DFT results

crystal  space group  system  functional  remark  highest optical phonon frequency at Γ [cm-1]  expt.
epsilon-cobalt monosilicide  -  -  GFN1-xTB (tight binding)  without LO-TO splitting  412  highest zone-centre phonon 423.4 cm⁻¹ (B20 cubic, single crystal, 40 K, inelastic neutron scattering)
α-Ta2C  P-3m1  +2.4% biaxial strain in the (0001) plane, other dimensions held  PBEsol  without LO-TO splitting  624  -
Ga4AlNP4  R3m  -  PET-OMat-S (machine-learned potential)  without LO-TO splitting  563  -
AsGa2N3  No. 44  -  MACE-MPA-0+D3(BJ) (machine-learned potential)  doubtful: it relaxed to a cell whose proportions differ from the given one's by over 8%; without LO-TO splitting  583  -
In5AlAs4N2  Pmm2  -  SevenNet-l3i5 (machine-learned potential)  without LO-TO splitting  429  -
tin cadmium oxide (SnCdO2)  No. 99  -  LDA  without LO-TO splitting  488  -
Sn3Si5  Amm2  -  PET-OMAD-S (machine-learned potential)  without LO-TO splitting  438  -
CdAl2Te4  Fd-3m  -  MACE-MPA-0+D3(BJ) (machine-learned potential)  without LO-TO splitting  304  -
CsCl-type InLa  Pm-3m  -  PET-OMat-S (machine-learned potential)  without LO-TO splitting  94  -
4H-germanium  No. 194  +2.25% biaxial strain in the (0001) plane  PBE  without LO-TO splitting  269  unstrained Ge (diamond, Fd-3m): highest zone-centre phonon 300.7 cm⁻¹ (single crystal, 298 K, Raman scattering)
ordered GeZr0.5Ti0.5O3  No. 25  -  SevenNet-0 (machine-learned potential)  without LO-TO splitting  885  -
zinc-blende SiGe  F-43m  +2.4% biaxial strain in the (110) plane  PET-MAD-S 1.6 (machine-learned potential)  without LO-TO splitting  404  Si0.5Ge0.5 (diamond-type random alloy, Fd-3m): highest zone-centre phonon 490 cm⁻¹ (film, 300 K, Raman scattering)